Benchmark for gillespite I (BaFeSi4O10)

### Lattice constant a
| source | value | notes |
|---|---|---|
| vdW-DF2 | 7.654 Å | calculated |
| r2SCAN+rVV10 | 7.52 Å | calculated |
| HSE | 7.54 Å | calculated |
| PBE0 | 7.539 Å | calculated |
| r2SCAN0 | 7.514 Å | calculated |
| revTPSS | 7.562 Å | calculated |
| PBE+U | 7.612 Å | calculated |
| BLYP | 7.627 Å | calculated |
| r²SCAN | 7.527 Å | calculated |
| GGA-PBE | 7.581 Å | calculated |
| revPBE | 7.63 Å | calculated |
| GGA-PBEsol | 7.512 Å | calculated |
| optB88-vdW | 7.563 Å | calculated |
| LDA | 7.439 Å | calculated |
| experiment | 7.495 Å | gillespite, X-ray diffraction |
| experiment | 7.52 Å | - |
| experiment | 7.516 Å | gillespite |

### Lattice constant c
| source | value | notes |
|---|---|---|
| BLYP | 16.67 Å | calculated |
| B3LYP | 16.45 Å | calculated |
| PBE0 | 16.29 Å | calculated |
| r2SCAN+D4 | 16.12 Å | calculated |
| HSE | 16.3 Å | calculated |
| LDA | 15.98 Å | calculated |
| revTPSS | 16.34 Å | calculated |
| GGA-PBE | 16.48 Å | calculated |
| r2SCANh | 16.16 Å | calculated |
| r²SCAN | 16.21 Å | calculated |
| optB86b-vdW | 16.2 Å | calculated |
| BEEF-vdW | 16.49 Å | calculated |
| LAK | 16.26 Å | calculated |
| GGA-PBEsol | 16.23 Å | calculated |
| experiment | 16.05 Å | gillespite, X-ray diffraction |

### Density
| source | value | notes |
|---|---|---|
| r2SCAN+U | 3.35 g/cm³ | calculated |
| experiment | 3.404 g/cm³ | gillespite, calculated from cell, X-ray |

### Bulk modulus
| source | value | notes |
|---|---|---|
| optB88-vdW, Reuss's bound, as under hydrostatic pressure | 82.5 GPa | calculated |
| vdW-DF2 | 81.9 GPa | calculated |
| HSE | 87.8 GPa | calculated |
| r²SCAN | 89.4 GPa | calculated |
| vdW-DF3-opt2 | 85.8 GPa | calculated |
| revPBE | 75.7 GPa | calculated |
| LAK | 91.5 GPa | calculated |
| r2SCAN+D4 | 91.9 GPa | calculated |
| r2SCAN+D4, Reuss's bound, as under hydrostatic pressure | 85.7 GPa | calculated |
| LDA, Reuss's bound, as under hydrostatic pressure | 89 GPa | calculated |
| LDA | 94.3 GPa | calculated |
| GGA-PBEsol | 87.5 GPa | calculated |
| GGA-PBE | 81.9 GPa | calculated |
| PBE0 | 88 GPa | calculated |
| experiment | 62 GPa | gillespite I (tetragonal), single crystal, isothermal, static compression |

### Volume
| source | value | notes |
|---|---|---|
| LDA | 13.82 Å³/atom | calculated |
| optB86b-vdW | 14.44 Å³/atom | calculated |
| r²SCAN | 14.37 Å³/atom | calculated |
| rVV10 | 14.64 Å³/atom | calculated |
| B3LYP | 14.77 Å³/atom | calculated |
| r2SCANh | 14.3 Å³/atom | calculated |
| HSE | 14.48 Å³/atom | calculated |
| BLYP | 15.15 Å³/atom | calculated |
| rev-vdW-DF2 | 14.48 Å³/atom | calculated |
| PBE+U | 14.89 Å³/atom | calculated |
| PBE0 | 14.46 Å³/atom | calculated |
| r2SCAN+U | 14.42 Å³/atom | calculated |
| GGA-PBEsol | 14.3 Å³/atom | calculated |
| GGA-PBE | 14.8 Å³/atom | calculated |
| experiment | 14.19 Å³/atom | diffraction |